DFT-HSE06 run on molybdenum dioxide, 2D slab finished: calculated energy gap = 1.65 eV
r2SCAN+D3(BJ) run on tetragonal Na4SSe [P4/mmm, tetragonal] finished: calculated energy gap = 2.89 eV
HSE06@PBE run on sinoite (disilicon dinitride oxide), under uniaxial strain of +1% in the [100] direction finished: calculated energy gap = 6.31 eV
HSE06@PBE run on monoclinic WMoS2Se2 [Pm, monoclinic], (001) in-plane biaxial strain of -0.5% finished: calculated energy gap = 1.20 eV; vs observed: WMoS2Se2 (alloy, P63/mmc): optical gap 1.74 eV (nanostructure, UV-Vis absorbance)
WC run on vacancy-ordered double perovskite rubidium hexabromostannate, (110) in-plane biaxial strain of +1.5% finished: calculated energy gap = 1.10 eV
DFT (LDA) run on tetragonal lead titanium tin oxide (PbTi2SnO6) [P4mm, tetragonal] finished: calculated energy gap = 0.85 eV
DFT-PBE run on trigonal lanthanum yttrium oxide [P3m1, trigonal], at 10 gigapascals finished: calculated energy gap = 4.14 eV
DFT (LDA) run on trigonal TaWSe2Te2 [P3m1, trigonal], under biaxial strain of +1.5% in the (0001) plane, other dimensions fixed finished: calculated energy gap = 0.00 eV
HSEsol run on rhombohedral potassium cadmium phosphide (KCd4P3) [R-3m, rhombohedral], (0001) in-plane biaxial strain of -3% finished: calculated energy gap = 0.72 eV
GW (G0W0 from PBEsol) run on rhombohedral BTO, under uniaxial strain of +2% in the [0001] direction finished: calculated energy gap = 4.50 eV; vs observed: BaTiO3 (P4mm): band gap 3.3 eV (n-type)
DFT-r2SCAN run on 1T-platinum diselenide, (0001) in-plane biaxial strain of -0.75% finished: calculated energy gap = 0.00 eV; vs observed: PtSe2 (1T, P-3m1): band gap 0.62 eV (film, bilayer, scanning tunneling spectroscopy)
DFT-PBE run on rhombohedral Ge3Si3N8 [R-3m, rhombohedral] finished: calculated energy gap = 1.62 eV